Computed values

At the GGA-PBE level, InGaAlN3 [Imm2] (remark: doubtful) shows an electron effective mass of 0.26 electron masses.
At the TPSS level, AgLi₃C₂O₆ [No. 12] (at a pressure of 12 GPa) shows an electron effective mass of 0.94 electron masses.
According to optB88-vdW, W2Mo2SeTe7 [P3m1] (-2% biaxial strain in the (0001) plane) has an electron effective mass of 0.66 electron masses.
According to GGA-PBE, Zr₃HfSe₈ [No. 121] has an electron effective mass of 0.21 electron masses.
At the PBE+D3(BJ) level, VReS₃Te [No. 31] (remark: doubtful: the gap is so narrow that the bands may be inverted) shows an electron effective mass of 0.51 electron masses.
At the revPBE level, SiO2 [P6322] shows an electron effective mass of 3.76 electron masses. Experimentally, SiO2 (amorphous) has an electron mass of 0.5 m_e (film, tunnelling effective mass, thermally grown thin oxide, Fowler-Nordheim tunnelling).
According to PW91, BiKO₂ [No. 166] has an electron effective mass of 0.34 electron masses.
According to PBE+D3(BJ), Al₅PAsSb₃ [No. 160] has an electron effective mass of 0.13 electron masses.
At the GGA-PBEsol level, BaSrTi2O6 [Cm] (+1.6% biaxial strain in the (010) plane) shows an electron effective mass of 0.91 electron masses.
At the GGA-PBEsol level, 8H-silicon carbide [No. 186] (-1.5% [0001] uniaxial strain) shows an electron effective mass of 0.38 electron masses. Experiment gives unstrained SiC (phase not stated) an electron mass of 0.6 m_e.
At the MS2 level, Ge3Si3N8 [P-6] shows an electron effective mass of 0.34 electron masses.
According to WC, an isolated sheet of As₂Te₃ (arsenic telluride) (under an in-plane biaxial strain of +2.4%) has an electron effective mass of 0.10 electron masses.
According to r²SCAN, ZnCa₅O₆ [No. 187] (ε_biax = +1.5% in the (0001) plane) has an electron effective mass of 0.48 electron masses.
According to GGA-PBE, MgNa₂Si₂O₆ [No. 148] has an electron effective mass of 0.43 electron masses.
According to GGA-PBE, Sc3AlO6 [Cm] (on the lattice of Ga3AlO6) has an electron effective mass of 0.92 electron masses.
According to non-SCC DFTB+LJ (tight binding), h-BN [P63/mmc] (+2% biaxial strain in the (0001) plane, other dimensions held) has an electron effective mass of 0.61 electron masses.
At the optB88-vdW level, ScAlO₃ (scandium aluminate) [No. 155] (+2.4% uniaxial deformation along [0001], cell otherwise fixed) shows an electron effective mass of 1.80 electron masses.
At the DFT-LDA level, SnZrGeSi₃N₈ [No. 160] shows an electron effective mass of 0.23 electron masses.
According to vdW-DF, Ge₂SSe [No. 31] (remark: doubtful) has an electron effective mass of 0.35 electron masses.
At the r²SCAN level, TiGeO₄ [No. 166] (in the unit cell of SnGeO₄) shows an electron effective mass of 1.94 electron masses.
According to GGA-PBEsol, defect chalcopyrite CdGa2Se4 [I-4] has an electron effective mass of 0.13 electron masses. In the lab, it shows an electron mass of 0.14 m_e (single crystal, 13 K, analysis of measured exciton spectra).
According to r²SCAN, SnTiBa₂O₆ [No. 123] (+1% [001] uniaxial strain) has an electron effective mass of 0.39 electron masses.
At the mBJ level, GeHf5N8 [I-4] (-2.25% biaxial strain in the (001) plane) shows an electron effective mass of 0.79 electron masses.
At the GGA-PBEsol level, an isolated sheet of InS (indium monosulfide) (ε = +2.4% along the shortest lattice translation, zero transverse strain) shows an electron effective mass of 0.23 electron masses.